Simulation summary

B2PN, sheet, +1.6% uniaxial strain along a shortest lattice vector, other dimensions held by PET-MAD-S 1.6 (machine-learned potential) -> strain energy per atom 4.464 meV/atom, in-plane uniaxial stress (+ tensile, − compressive) 2.594 N/m
calcium titanium trioxide (CaTiO3) (P4mm, tetragonal), at the lattice parameters of PbTiO3 by SCAN -> calculated energy gap 2.84 eV [measured: unstrained CaTiO3 (Pnma): band gap 3.2 eV (powder, 295 K, UV-vis absorption)]
WMo3N2 (Cm), -4.5% biaxial strain in the (001) plane, other dimensions held by r²SCAN (remark: doubtful) -> strain energy per atom 127.1 meV/atom
Pt2Mo (Immm, orthorhombic) by GGA-PBEsol -> longest Mo bond length in the first coordination shell 2.781 Å
B11 ZrAg (P4/nmm), -1.5% biaxial strain in the (100) plane, other dimensions held by r²SCAN -> min. optical phonon freq. at Γ (imag. as negative) 131.1 cm-1
TiSnPb2O6 (P4/mmm, tetragonal) by PBE0 -> calculated energy gap 3.77 eV
PdAuSn2 (P-3m1), +0.75% uniaxial strain along [0001] by rSCAN -> average DOS within approximately ±0.2 eV of the Fermi level 0.346 states/eV per atom, mean Fermi velocity ⟨vF⟩ 9.706 10⁵ m/s
CdZnSeTe (P3m1), +1.6% uniaxial strain along [11-20], other dimensions held by GGA-PBEsol -> calculated direct gap Eg,dir 0.599 eV
gadolinium oxide bromide (GdOBr) (P4/nmm, tetragonal), -2% (001) biaxial strain by TPSS -> highest spin magnetic moment among all atomic sites 6.695 Bohr magnetons
KInBr2 (P-3m1) by PET-OMAD-S (machine-learned potential) -> average volume per atom 35.0 A^3/atom
Pd2NiPtGe4 (Pm) by GGA-PBEsol -> average volume per atom 15.3 A^3/atom
Zr3CN2 (Immm, orthorhombic) by GGA-PBE -> average volume per atom 12.5 A^3/atom